Simulation summary

According to PET-OMat-S (machine-learned potential), NaLiNi2O4 (C2/m) has a B_0 of 105 GPa.

According to DFT-PBEsol, AlAs2Ga2Sb (Cm, no. 8) has an electron effective mass of 0.04 m_0.

According to rVV10, I2NPbY (P-6m2, no. 187) has an enthalpy of formation of -0.84 eV per atom.

In the lab, Ti (Im-3m) shows a volume of 17.68 Å³/atom (298 K, diffraction). At the CHGNet 0.3.0 (machine-learned potential) level, Ti (Im-3m, no. 229) shows a volume per atom of 17.5 A^3/atom.

As measured, unstrained Ru (P63/mmc) has a volume of 13.57 Å³/atom (diffraction). According to optB88-vdW, Ru (under biaxial strain of +0.5% in the (0001) plane) has a volume per atom of 14.1 A^3/atom.

When unstrained HfO2 (phase not stated) is measured, the electronic permittivity is 4 (refractive index squared). According to DFT-PBEsol, rutile HfO2 (P42/mnm, no. 136) (uniaxial [100] strain of +1.2%) has a lowest Γ-point phonon frequency excluding acoustic modes (imaginary reported as negative) of 96.45 1/cm and an average electronic part of the relative permittivity of 4.722.

According to DFT-r2SCAN, chalcopyrite As2MgSn has an isotropic shear modulus μ (Hill approximation) of 25.24 GPa, a Hill-averaged Young's modulus of 65.49 GPa, a C11 of 75.69 GPa, a C12 of 42.24 GPa and a C13 of 43.73 GPa.

At the DFT-PBEsol level, WMoTe4 (P-3m1) shows a theoretical energy band gap of 0.72 eV.

According to DFT-r2SCAN, CsLuO8S2 (C2/m, no. 12) (+1.5% biaxial strain in (100), no Poisson relaxation) has a theoretical energy band gap of 6.13 eV.

According to DFT-HSE06, TiSi2O6 (C222) (at 6 GPa) has a theoretical minimum vertical band gap of 6.142 eV.

At the PBE+D3 level, BaPI (Cc) (+0.8% biaxial strain in the (010) plane) shows a theoretical minimum vertical band gap of 0.309 eV.

According to DFT-PBE, ZrTi3O8 (Cm) has an a of 12.59 Å, a b-axis lattice constant of 3.828 Å, a unit cell dimension c of 6.737 Å, a calculated density of 3.882 g/cm^3, a mean nearest-neighbour (NN) spacing of 1.892 Å and a cell angle beta (conventional cell) of 107.0 deg.

At the DFT-r2SCAN level, a free-standing 2D crystal of CoFeTe2 (biaxial strain ε_∥ = +1.5%) (remark: doubtful) shows an E_vac − E_F of 4.07 eV.

According to rigid-ion Morse (force field), BaSr2Ti3O9 (P-3m1) has an isotropic shear modulus μ (Hill approximation) of 92.46 GPa, a Hill-averaged Young's modulus of 234.0 GPa, a C11 of 313.5 GPa, a C12 of 104.8 GPa, a C13 of 81.66 GPa and a C33 of 334.9 GPa.

At the PET-OMAD-S (machine-learned potential) level, Cd5Pb3Te8 (Cm, no. 8) shows an enthalpy of formation of -0.30 eV per atom.

According to DFT (LDA), LiPbAlP2 (Pmmm) (on the lattice of LiPbAlAs2) has a mean nearest-neighbour (NN) spacing of 2.596 Å and an avg. NN distance at the P site (4 neighbors) of 2.571 Å.